Simulation summary

When the dysprosium iron gallium germanide DyFe6GaGe5 in P-6m2, #187 is calculated with r2SCAN, the mean atomic volume is 14.3 Å^3/atom.
We ran r2SCAN on the U-Co compound UCo5 in F-43m, #216 and found that its mean atomic volume is 13.1 Å^3/atom. Experimentally, UCo5 (R-3m) has a volume of 13.32 Å³/atom (diffraction).
When the tantalum niobium carbide TaNb5C6 in C2/m, #12 is calculated with r2SCAN, the mean atomic volume is 11.2 Å^3/atom.
When Mg2Pd5 in C2/m is calculated with r2SCAN, the mean atomic volume is 15.4 Å^3/atom.
We ran r2SCAN on the tungsten manganese boride W2MnB2 in P4/mbm, #127 and found that its mean atomic volume is 10.6 Å^3/atom. In experiments on W2MnB2 (P4/mbm), the volume is 10.58 Å³/atom (diffraction).
We ran r2SCAN on the Th-Fe-Al compound ThFeAl4 in Pmma, #51 and found that its mean atomic volume is 17.6 Å^3/atom.
When the Y-Pt-In compound Y2Pt2In in P4/mbm, #127 is calculated with r2SCAN, the mean atomic volume is 22.0 Å^3/atom.
When Mg5TeSe4 in Immm, #71 is calculated with r2SCAN, the mean atomic volume is 21.7 Å^3/atom.
When the W-Mo compound W3Mo in Fm-3m, #225 is calculated with r2SCAN, the mean atomic volume is 15.8 Å^3/atom.
When antimony(V) oxide in C2/c, #15 is calculated with r2SCAN, the mean atomic volume is 11.5 Å^3/atom. Experiment gives Sb2O5 (C2/c) a volume of 11.37 Å³/atom (diffraction).
We ran r2SCAN on Mn3FeGe2 in Amm2 and found that its mean atomic volume is 13.9 Å^3/atom.
We ran HSE06 on Cd2Si2Sb3P in C2 and found that its mean atomic volume is 27.7 Å^3/atom.